DFT results

| formula | space group | case | theory | remark | result | experiment |
|---|---|---|---|---|---|---|
| WSnSe4 | P-6m2 | - | LDA | - | elastic constant C33 59.40 GPa; elastic constant C44 10.32 GPa; Poisson's ratio (Hill average) 0.328 | - |
| CoSb6Te2 | P-62m | - | LDA | - | formation energy 0.13 eV/atom | - |
| CTiO4 | No. 65 | - | PBE | - | formation energy -0.96 eV/atom | - |
| TiSnS3Te | No. 156 | - | LAK | doubtful: it includes the strain energy of another functional's geometry | formation energy -0.79 eV/atom | - |
| Fe2Ni | I4/mmm | at 4.5 GPa | r2SCAN | - | magnetic moment 2.05 μB/atom | - |
| cubic perovskite BaTiO3 | - | +3% biaxial strain in (001), no Poisson relaxation | PBEsol | - | electron effective mass 0.61 m_e | BaTiO3 (P4mm): electron mass 6.5 m_e (n-type) |
| FeMn7C2 | No. 123 | - | MACE-MPA-0 (machine-learned potential) | - | lowest optical phonon at the zone centre (negative if imaginary) 20.81 cm⁻¹ | - |
| BaSrHf2O6 | P4/mmm | - | PBE | - | density 7.681 g/cm³; mean distance to the nearest neighbour 2.257 Å; lattice constant a 4.185 Å; lattice constant c 8.369 Å; mean distance from the Hf site to its 6 nearest neighbours 2.092 Å | - |
| CdSn2O3 | No. 12 | -2.4% strain applied along the [010] axis | r2SCAN | - | hole mass (harmonic mean over directions) 1.458 m_e; energy relative to the unstrained cell 5.092 meV/atom; uniaxial stress, positive in tension -3.869 GPa | - |
| CdZnSeS | No. 25 | -3% biaxial strain in (001), no Poisson relaxation | PBE | - | lowest optical phonon at the zone centre (negative if imaginary) 52.33 cm⁻¹ | - |
| Cs2SbCl6 | No. 141 | (100) biaxial strain, ε = -4.5% | PBEsol | - | lattice constant c 19.70 Å; density 3.806 g/cm³; mean distance to the nearest neighbour 2.725 Å; shortest distance from Cs to its first shell of neighbours 3.467 Å; strain normal to the (100) plane 4.024 % | unstrained Cs2SbCl6 (I41/amd): a = 10.465, c = 21.009 Å (powder neutron diffraction) |
| hexagonal La2O3 | P-3m1 | at 3 GPa | PBE0@PBE | - | calculated band gap 6.51 eV | La2O3 (P-3m1) at ambient pressure: band gap 5.5 eV (optical edge) |
| Al3As2Sb | No. 156 | - | PET-OMAD-S (machine-learned potential) | - | volume 24.9 Å³/atom | - |
| Fe2PtPd | No. 123 | - | MACE-MPA-0 (machine-learned potential) | - | bulk modulus 180 GPa | - |
| LaNiSi | I41md | -4.5% biaxial strain in the (001) plane | r2SCAN | - | strain normal to the (001) plane 4.848 % | - |
| CuInS2 | No. 156 | - | PBE | - | energy relative to the I-42d structure 73.15 meV/atom | - |
| MnFePdNi5 | Amm2 | +1.5% biaxial strain in the (001) plane | PBE | - | lattice constant a 3.666 Å; lattice constant b 7.350 Å; lattice constant c 7.154 Å; density 8.798 g/cm³; mean distance to the nearest neighbour 2.500 Å; shortest distance from Ni to its first shell of neighbours 2.471 Å | - |
| Sn2AsBr | Amm2 | at 1.5 GPa | r²SCAN+rVV10 | - | calculated band gap 0.00 eV | - |
| ordered Hf0.25Ti0.75Si | No. 26 | - | r2SCAN | - | volume 15.4 Å³/atom | - |
| ordered Cd0.5Hg0.5S | No. 156 | +1% strain applied along the [0001] axis | PBEsol | - | mean transverse strain -0.321 % | - |
| Ga2AlP2As | P3m1 | - | PBEsol | - | elastic constant C13 39.30 GPa; elastic constant C33 162.7 GPa; elastic constant C44 41.59 GPa | - |
| ZrTaC2 | No. 166 | - | r2SCAN | - | lowest optical phonon at the zone centre (negative if imaginary) 143.3 cm⁻¹ | - |
| β-Si3N4 | P63/m | -0.75% biaxial strain in the (0001) plane | PET-MAD-S 1.6 (machine-learned potential) | - | energy relative to the unstrained cell 1.986 meV/atom; mean in-plane stress, positive in tension -4.116 GPa | - |
| PdAuSn8 | No. 21 | (100) biaxial strain, ε = +3% | r2SCAN | - | mean in-plane stress, positive in tension 1.635 GPa | - |
| A15 Mo3Ga | - | -1.5% strain applied along the [001] axis | PET-OMat-S (machine-learned potential) | - | volume 15.1 Å³/atom | unstrained Mo3Ga (Pm-3n): volume 15.05 Å³/atom (45 K, diffraction) |
| TiWMo2Se6Te2 | No. 8 | (100) biaxial strain, ε = -1% | PBE+D3(BJ) | - | density of states within about 0.4 eV of the Fermi level 0.381 states/eV per atom; energy relative to the unstrained cell 2.411 meV/atom; mean in-plane stress, positive in tension -1.745 GPa | - |
| ferroelectric NaNO2 | - | +1.6% strain applied along the [001] axis | HSE06@PBE | - | calculated band gap 4.38 eV | unstrained NaNO2 (Imm2): optical gap 3.14 eV (293 K) |
| SnSi3O8 | C2/m | -2% biaxial strain in the (010) plane | PBEsol | - | energy relative to the unstrained cell 11.14 meV/atom; mean in-plane stress, positive in tension -10.07 GPa | - |
| ordered Mg0.5Zn0.5O | No. 166 | -1.5% strain applied along the [11-20] axis | PET-OMat-S (machine-learned potential) | - | volume 9.9 Å³/atom | - |
| In2Ga3AlP6 | No. 8 | pressurized to 6 GPa | r2SCAN | doubtful: the average over energy may be far from the value at the Fermi level itself, and can even change the other way | density of states within about 0.4 eV of the Fermi level 0.242 states/eV per atom | - |
| rock-salt TiC | Fm-3m | +1.5% biaxial strain in the (001) plane | GFN1-xTB (tight binding) | - | volume 10.0 Å³/atom | unstrained TiC (Fm-3m): volume 10.13 Å³/atom (diffraction) |
| RbKMg2F6 | No. 225 | - | vdW-DF2 | - | shear modulus (Hill average) 44.38 GPa; Young's modulus (Hill average) 109.5 GPa; elastic constant C11 119.9 GPa; elastic constant C12 43.09 GPa; elastic constant C44 48.89 GPa | - |